Computed values

r2SCAN gives MgTaCo4 in F-43m, #216 a reflectance (λ = 450 nm) of 55 %, a reflectance (λ = 550 nm) of 55 %, a reflectance (λ = 633 nm) of 59 % and a reflectance (λ = 650 nm) of 60 %.
r2SCAN+rVV10 shifted to the HSE06 gap gives SiH2SeS in P1 a calculated offset of the absorption onset above the band gap of 1.85 eV, a direct absorption onset at α = 10 μm⁻¹ of 4.87 eV, an absorption coefficient at 589 nm from direct transitions of 0.00 per μm and a maximum theoretical PV efficiency for a 0.5-micrometer-thick absorber (direct absorption only) of 1.4 %.
r2SCAN predicts that Sr2IrIn3 in P63/mmc, #194 has an Ir 5d electron count per atom (filled states) of 8.3, an EF-referenced center of mass of the occupied Ir 5d partial DOS of -1.90 eV, an In 5s electron count per atom (filled states) of 1.2, an EF-referenced center of mass of the occupied In 5s partial DOS of -5.59 eV, an In 5p electron count per atom (filled states) of 2.5 and an EF-referenced center of mass of the occupied In 5p partial DOS of -2.48 eV.
r2SCAN+U gives Sr2SmCu2GaO7 in Ima2, #46 (remark: 4f levels left out) a calculated minimum vertical gap between the valence and conduction bands of 1.77 eV.
r2SCAN gives Ca4Pt3 in R-3m, #166 a ⟨q_Bader⟩(Ca) of 1.33 e and a ⟨q_Bader⟩(Pt) of -1.78 e.
r2SCAN+rVV10 gives C5H7Cl2N5O in Pnma, #62 a splitting of the top two valence bands of 0.00 eV.
r2SCAN gives Y5Pt2 in C2/c, #15 a K0 of 64 GPa.
r2SCAN predicts that CoPt5Sb in P4/mmm, #123 has a DOS at EF with SOC of 0.47 per eV per atom.
r2SCAN gives TiPt6Zn in P4/mmm, #123 a Ti 3d electron count per atom (filled states) of 2.8, an EF-referenced center of mass of the occupied Ti 3d partial DOS of -3.04 eV, a Pt 5d electron count per atom (filled states) of 9.0, an EF-referenced center of mass of the occupied Pt 5d partial DOS of -3.60 eV, a Zn 3d electron count per atom (filled states) of 10 and an EF-referenced center of mass of the occupied Zn 3d partial DOS of -7.15 eV.
r2SCAN predicts that Y3Sc2Sn3 in P63/mcm, #193 has a calculated electronic band gap Eg with SOC included of 0.00 eV.
HSE06 predicts that CaAg2AlF8 in P2/m, #10 has a calculated band gap of 0.95 eV.
r2SCAN predicts that TiNbCu in P4/nmm, #129 has a ⟨q_Bader⟩(Ti) of 1.07 e, a ⟨q_Bader⟩(Nb) of -0.36 e and a ⟨q_Bader⟩(Cu) of -0.71 e.
r2SCAN gives Ca2Mn2C2N in C2/m, #12 an elastic tensor component C44 of 28.2 GPa, an elastic tensor component C55 of 74.2 GPa, an elastic tensor component C66 of 63.6 GPa, an elastic tensor component C15 of -15.9 GPa, an elastic tensor component C25 of 9.2 GPa and an elastic tensor component C35 of 5.7 GPa.
r2SCAN gives Sr3Hg2 in P4/mbm, #127 a ⟨q_Bader⟩(Sr) of 1.13 e and a ⟨q_Bader⟩(Hg) of -1.69 e.
r2SCAN predicts that TiNi6In in P-6m2, #187 has a N(EF) of 0.67 per eV per atom.
HSE06 gives ErMoO4Cl in C2/m, #12 (remark: 4f levels left out) a calculated band gap of 3.76 eV.
r2SCAN+rVV10 predicts that BiSbPo3 in R3m, #160 has a mean atomic volume of 35.8 Å^3/atom.
r2SCAN+rVV10 gives Sr3SbCl3 in Pm-3m a Sr–Cl nearest-neighbor distance of 3.12 Å and a Sr–Sb nearest-neighbor distance of 3.12 Å.
r2SCAN gives SrMn2S4 in Fdd2, #43 an E(VB) − E(VB−1) in the spin channel of the valence-band maximum of 0.11 eV.
r2SCAN gives Ca2AlSi2 in P4/mbm, #127 (remark: metallic, and in good metals electrons carry most of the heat) a ratio of bulk to shear moduli (K/G) of 1.19, a speed of longitudinal sound waves of 7.28 km s⁻¹, a transverse speed of sound of 4.58 km s⁻¹, a Debye velocity of 5.04 km s⁻¹, a θD of 540 K and an amorphous limit of the lattice thermal conductivity of 1.2 W/m-K.
r2SCAN predicts that Rh2CuSn2 in Pmma, #51 has a DOS at EF with SOC of 0.45 per eV per atom.
r2SCAN+rVV10 gives BaYBr5 in C2/c, #15 an Y–Br nearest-neighbor distance of 2.73 Å and a Ba–Br nearest-neighbor distance of 3.24 Å.
HSE06 gives KLaCr2O8 in P21/c, #14 a calculated minimum vertical gap between the valence and conduction bands of 4.09 eV and a calculated electronic band gap Eg with SOC included of 4.09 eV.
HSE06 predicts that Ag5PS4Cl2 in Amm2 has a calculated band gap of 2.58 eV. Measurements on it find an optical gap of 2.71 eV (at room temperature, by diffuse reflectance).
r2SCAN+rVV10 predicts that CrNb2Se6 in P-1 has an elastic tensor component C44 of 26.7 GPa, an elastic tensor component C55 of 32.3 GPa, an elastic tensor component C66 of 17.5 GPa, an elastic tensor component C14 of 2.7 GPa, an elastic tensor component C15 of 0.6 GPa and an elastic tensor component C16 of 0.4 GPa.
r2SCAN predicts that ScCo3Al2 in P-3m1, #164 has a Sc 3d electron count per atom (filled states) of 2.1, an EF-referenced center of mass of the occupied Sc 3d partial DOS of -2.25 eV, a Co 3d electron count per atom (filled states) of 8.0, an EF-referenced center of mass of the occupied Co 3d partial DOS of -1.62 eV, an Al 3p electron count per atom (filled states) of 2.4 and an EF-referenced center of mass of the occupied Al 3p partial DOS of -3.41 eV.
r2SCAN predicts that Ag2Zn2Ga3 in C2/m has a formation enthalpy of 0.07 eV/atom.
r2SCAN predicts that Hf6Co7Al16 in Fm-3m has a Hf atomic magnetic moment μ(Hf) of 0.22 μ_B.
r2SCAN gives Y2RuPd in Fm-3m, #225 a mean atomic volume of 20.4 Å^3/atom.
r2SCAN gives YAgSn2S4 in P2/m, #10 a K0 of 66 GPa.
r2SCAN gives Mn8N in I4/mmm, #139 a N(EF) of 0.61 per eV per atom.
r2SCAN gives Mg7Ga4 in P-6m2, #187 a Ga 4s electron count per atom (filled states) of 1.6, an EF-referenced center of mass of the occupied Ga 4s partial DOS of -6.27 eV, a Ga 4p electron count per atom (filled states) of 3.4 and an EF-referenced center of mass of the occupied Ga 4p partial DOS of -2.42 eV.